Crystal & Symmetry & System & Method & Remark & Result & observed \\
\hline
Rb2MnFeC6N6 & Fm-3m & -1% strain applied along the [111] axis & AM05 & - & N(E) within ~0.4 eV of EF 0.269 states/eV per atom; spin polarization near the Fermi level -88.69 %; maximum site-projected spin moment 0.871 μB & - \\
GaAl2Sb3 & P3m1 & P3m1-type order, 33% pairs of dissimilar atoms & DFT-HSE06 & - & computed band-gap energy 0.99 eV & - \\
RbZrBr3 & P63/mmc & lattice parameters set to RbTiBr3 values & rev-vdW-DF2 & - & N(E) within ~0.2 eV of EF 0.565 states/eV per atom & - \\
As4S2TeSeCl4 & Cm & - & PET-OMat-S+D3(BJ) (machine-learned potential) & doubtful: it relaxed to a cell whose proportions differ from the given one's by over 8% & bulk modulus B0 26 GPa & - \\
hexagonal GOS & - & under biaxial strain of +1.5% in the (11-20) plane & DFT-PBEsol & - & average volume per atom 17.0 Å3/atom & unstrained Gd2O2S (P-3m1): volume = 17.15 Å³/atom (293 K, diffraction) \\
CB4Cl6O & R3m & pressure: 1 GPa & MN12-SX & - & computed band-gap energy 5.43 eV & - \\
C18H24N2O4 & P-1 & - & r2SCAN+D3(BJ) & - & directional harmonic mean hole mass ⟨1/mh*⟩⁻¹ 1.456 m₀ & - \\
TaMoN & P4/nmm & -2% uniaxial strain along [001] & DFT-r2SCAN & - & ⟨ε⊥⟩ 0.477 % & - \\
MgZrIrIn & F-43m & - & HSEsol & - & computed band-gap energy 1.19 eV & - \\
ZnIn2GeO6 & R3 & -0.8% strain applied along the [0001] axis & DFT-PBEsol & - & average volume per atom 11.1 Å3/atom & - \\
InGaB2As4 & Cm & pressure: 10 GPa & r2SCANh & - & photon energy at which the absorption coefficient reaches 10 μm⁻¹ 2.941 eV; optical reflectance for 589 nm light 31.05 %; real refractive index (589 nm) 3.513; 589 nm extinction coefficient 0.122; real refractive index (193 nm) 2.341; 193 nm extinction coefficient 3.067 & - \\
2H-tungsten disulphide & - & - & vdW-DF2 & - & bulk modulus B0 51 GPa & bulk modulus = 61 GPa \\
Pt5SnSb & P4/mmm & - & SevenNet-0 (machine-learned potential) & - & enthalpy of formation -0.31 eV atom⁻¹ & - \\
Ti5In11 & P4mm & - & PET-OMAD-S (machine-learned potential) & - & enthalpy of formation -0.12 eV atom⁻¹ & - \\
Cd2Hg3ZnS6 & P3m1 & - & TASK & - & directional harmonic mean hole mass ⟨1/mh*⟩⁻¹ 0.385 m₀ & - \\
Zn3SeTe2 & C222 & - & DFT-PBEsol & doubtful & directional harmonic mean hole mass ⟨1/mh*⟩⁻¹ 0.264 m₀ & - \\
Sr2Pt3AuPb4 & P-4m2 & - & SevenNet-l3i5 (machine-learned potential) & - & average volume per atom 26.6 Å3/atom & - \\
Zr2NiSbP & P63/mmc & +3.6% biaxial strain in the (0001) plane & v2-sregTM & - & N(E) within ~0.2 eV of EF 0.428 states/eV per atom & - \\
Li2CdSTe & P3m1 & +4.5% biaxial strain in the (0001) plane & DFT-HSE06 & - & computed band-gap energy 2.42 eV & - \\
ZnSnAsP & I212121 & +3.6% strain applied along the [100] axis & GLLB-SC & - & electron effective mass 0.04 m₀ & - \\
Zr3Hf5Si8 & Pm & - & PET-MAD-S 1.6 (machine-learned potential) & - & enthalpy of formation -0.91 eV atom⁻¹ & - \\
Fe3Co4Ga2 & P-3m1 & - & HISS & - & N(E) within ~0.2 eV of EF 0.248 states/eV per atom; spin polarization near the Fermi level -13.04 %; maximum site-projected spin moment 3.272 μB & - \\
LaTlSeTe & P-6m2 & - & DFT-r2SCAN & - & computed band-gap energy 1.69 eV & - \\
rocksalt mercury(II) oxide & Fm-3m & I4/mmm starting geometry & DFT-r2SCAN & - & enthalpy of formation -0.24 eV atom⁻¹ & HgO (Pnma): formation enthalpy = -90.8 kJ/mol (298 K) \\